Calculated properties

At the PBEsol level, Hf2TiWO8 in No. 47 (+0.8% axial strain in the [100] direction) shows a volume of 11.7 Å³/atom.

According to LDA, Ta2Mo2S7Se in No. 156 (biaxially strained by -0.75% in the (0001) plane) has a density of states N(E) averaged over approximately EF ± 0.4 eV of 0.325 states/eV per atom.

At the PET-OMat-S (machine-learned potential) level, ruthenarsenite (RuAs) (-2% axial strain in the [001] direction) shows a volume of 15.6 Å³/atom.

According to LDA, Li5TiNAs2 in No. 123 (remark: doubtful: the k-mesh, or the interpolation on it, may be too coarse) has a density of states N(E) averaged over approximately EF ± 0.2 eV of 0.137 states/eV per atom.

According to r2SCAN+rVV10, NbCr3O8 in Pm has a magnetic moment of 0.58 μB/atom.

According to r2SCAN+rVV10, MnNiAg2 in P4/mmm has a magnetic moment of 1.14 μB/atom.

According to HSE06@PBE, α-Al2O3 in No. 167 (at 2 GPa) has a theoretical minimum direct band gap of 8.084 eV. When Al2O3 (α, R-3c) at ambient pressure is measured, the band gap is 8.7 eV (single crystal).

According to SCAN, hexagonal YFeO3 in No. 194 (biaxially strained by +4.5% in the (0001) plane) (remark: not the ground state) has a magnetic moment of 1.00 μB/atom.

According to PBEsol, BeZrCTe in No. 160 has a theoretical bandgap energy of 0.00 eV.

At the PBEsol level, Ga2O3 in No. 148 (-2.4% axial strain in the [0001] direction) shows a volume of 10.0 Å³/atom. In experiments on unstrained Ga2O3 (C2/m), the volume is 10.44 Å³/atom (273 K, diffraction).

At the PET-MAD-S 1.6 (machine-learned potential) level, HfSiO4 in No. 65 (biaxially strained by +1.2% in the (001) plane) (remark: without LO-TO splitting) shows a maximum zone-center phonon frequency (no LO-TO splitting) of 851 1/cm. In the lab, unstrained HfSiO4 (I41/amd) shows a highest zone-centre phonon of 1022 cm⁻¹ (powder, Raman spectroscopy).

At the PBE level, TiSiC2 in No. 160 (+2% axial strain in the [0001] direction) shows a theoretical minimum direct band gap of 1.322 eV.

At the PBEsol level, YGdO3 in No. 156 (-2% axial strain in the [1-100] direction) shows a strain averaged over the two transverse directions of 0.928 %.

At the rev-vdW-DF2 level, SrSnF4 in No. 129 shows an E_f of -3.21 eV per atom.

At the r2SCAN level, Cu2CdGeO4 in No. 107 shows a volume of 12.2 Å³/atom.

According to PBEsol, Pd (remark: doubtful) has an elastic stiffness constant C11 of 246.6 GPa, an elastic stiffness constant C12 of 187.1 GPa, a Voigt-Reuss-Hill Poisson ratio ν_VRH of 0.383 and a longitudinal wave velocity of the polycrystalline aggregate of 4.785 km s⁻¹. Experiment gives Pd (Fm-3m) a C11 of 224 GPa (single crystal, 298 K), a C12 of 173 GPa (single crystal, 298 K), a Poisson's ratio of 0.39 (fcc, 298 K, annealed) and a longitudinal speed of sound of 4540 m/s (fcc, 293 K).